Q: What does r²SCAN give for BFe2Ni (space group No. 62)?
A: The atomic volume is 10 Å³ per atom.

Task: estimate the r²SCAN result for Be2O5Sr3 (space group No. 14).
Answer: atomic volume 14 Å³ per atom

Q: What does r²SCAN+U give for O15SrV10 (space group No. 64)?
A: The atomic volume is 11 Å³ per atom.
Experimentally, it has a volume of 10.29 Å³/atom (diffraction).

Q: What does r²SCAN+rVV10 give for Pd3SbSn2 (space group No. 63)?
A: The atomic volume is 20 Å³ per atom.

Task: estimate the r²SCAN+rVV10 result for BaIn2P2 (space group No. 194).
Answer: atomic volume 28 Å³ per atom
As measured, BaIn2P2 (P21/m) has a volume of 26.92 Å³/atom (90 K, diffraction).

Task: estimate the GGA-PBEsol result for CuGe4Hf2 (space group No. 63).
Answer: atomic volume 16 Å³ per atom
When it is measured, the volume is 16.57 Å³/atom (diffraction).

Q: What does r²SCAN+rVV10 give for AgAsS (space group No. 62)?
A: The atomic volume is 23 Å³ per atom.

Q: What does r²SCAN+rVV10 give for Tl2Sc3Te6 (space group C2/m)?
A: The atomic volume is 33 Å³ per atom.

Task: estimate the r²SCAN result for Ir4MgTm3 (space group No. 166).
Answer: atomic volume 18 Å³ per atom

Q: What does r²SCAN give for Bi3AsS3 (space group R3m)?
A: The atomic volume is 28 Å³ per atom.

Q: What does r²SCAN give for AsAuO4 (space group No. 15)?
A: The atomic volume is 15 Å³ per atom.

Task: estimate the r²SCAN result for Mg3In2S6 (space group C2/m).
Answer: atomic volume 20 Å³ per atom

Q: What does r²SCAN give for CuInLi2 (space group No. 216)?
A: The atomic volume is 15 Å³ per atom.

Q: What does r²SCAN+U give for F4MnTl (space group No. 15)?
A: The atomic volume is 15 Å³ per atom.

Task: estimate the r²SCAN+rVV10 result for LuSc3Mn4Si4 (space group Pm).
Answer: atomic volume 17 Å³ per atom

Q: What does r²SCANh give for CuNaSe2 (space group No. 58)?
A: The atomic volume is 23 Å³ per atom.